ZnRhLa (space group Pnma) / DFT-PBE / magnetization M 0.00 Bohr magnetons per atom
MnFe2B (space group Pnma) / DFT-r2SCAN / cell volume per atom 10.3 Å3/atom
PtReB2 (space group R-3m) / DFT-PBE / magnetization M 0.00 Bohr magnetons per atom
PtPd2Zr6 (space group I4/mcm) / DFT-r2SCAN / crystal density 8.72 g/cm³ / signed distance to the hull of all other phases (positive above) 7 meV atom⁻¹ / E_coh 5.93 eV atom⁻¹ / Fermi-level density of states 1.04 per eV per atom
MoBr3 (space group P63/mcm) / r2SCAN+U / enthalpy of formation -0.88 eV atom⁻¹ [experimental value: MoBr3 (phase not stated): formation enthalpy -284 kJ/mol, or -0.736 eV/atom (298 K)]
AlLi3SiO5 (space group Pna21) / DFT-r2SCAN / cell volume per atom 9.9 Å3/atom [experimental value: volume 9.91 Å³/atom (296 K, diffraction)]
Bi2AgO2Br3 (space group Imm2) / r2SCANh / calculated smallest direct band-gap energy E_g,dir 1.06 eV / crystal density 7.25 g/cm³
AlFeRbF7 (space group P4mm) / DFT-r2SCAN / cell volume per atom 14.2 Å3/atom